Computed values

[r2SCAN] CaRhCoP2 (space group #119), biaxial ε∥ = -0.75%, (100) plane: magnetic moment = 0.21 μB per atom
[PBEsol] Mn2Ga5 (space group #127), at p = 12 GPa: magnetic moment = 0.51 μB per atom [measured: Mn2Ga5 (P4/mbm) at ambient pressure: saturation moment per atom = 0.3871 μB (magnetisation measurement)]
[SCAN+rVV10] CoBiO3 (space group #221): magnetic moment = 0.00 μB per atom
[r2SCAN] Os4FeGa5 (space group P4/mmm), -1.6% biaxial strain in the (110) plane: magnetic moment = 0.22 μB per atom
[r2SCAN] Co6PdNi (space group #25): magnetic moment = 1.49 μB per atom
[PBEsol] MnFe5GeGa (space group #38), +1% uniaxial strain parallel to [010]: magnetic moment = 1.42 μB per atom
[BEEF-vdW] Ag3Mn3VS8 (space group #166), biaxial ε∥ = -0.75%, (0001) plane: magnetic moment = 0.80 μB per atom
[LDA] MnAl (space group #221), biaxial ε∥ = +2.4%, (001) plane: magnetic moment = 0.88 μB per atom
[PBEsol+SOC] Sr2FeNbO6 (space group #12) (remark: not the ground state): magnetic moment = 0.48 μB per atom
[PBEsol] RaCrS2 (space group #129), biaxial ε∥ = +4.5%, (001) plane: magnetic moment = 1.00 μB per atom
[WC] CrAu3 (space group #139): magnetic moment = 0.00 μB per atom
[LDA] Ni7Cu2 (space group #162): magnetic moment = 0.37 μB per atom
[rVV10] Re2MoSe2Te4 (space group P3m1): magnetic moment = 0.11 μB per atom
[LDA] TiMnTe4 (space group #12), at p = 8 GPa: magnetic moment = 0.42 μB per atom
[PBEsol] GdPdGe (space group P-62m): magnetic moment = 2.37 μB per atom
[PBEsol+SOC] BiVH6 (space group #148): magnetic moment = 0.25 μB per atom
[LDA] TaV2MoO6 (space group #146), biaxial ε∥ = -1.6%, (0001) plane (remark: doubtful: the cells may differ in a second way, such as a distortion that only some of them made, so their differences needn't come from the stated change): magnetic moment = 0.31 μB per atom
[BLYP] Cs2MnCl5Br (space group #107), ↑↑↓: magnetic moment = 0.11 μB per atom
[HSE06] CoWF6 (space group R-3), on the lattice of CoCrF6: magnetic moment = 0.12 μB per atom
[r2SCAN] MgLa2Co2 (space group #65), +2.4% uniaxial strain parallel to [001]: magnetic moment = 0.39 μB per atom
[HSE06] EuSrTi2O6 (space group #121), at p = 6 GPa: magnetic moment = 0.70 μB per atom
[PBEsol] MnCoPtAl (space group #216), biaxial ε∥ = +0.5%, (110) plane: magnetic moment = 1.25 μB per atom
[HSE06] tetragonal copper nitroprusside (FeCuC5N6O): magnetic moment = 0.07 μB per atom
[PBEsol+SOC] Pr2ZnSi (space group #123): magnetic moment = 1.10 μB per atom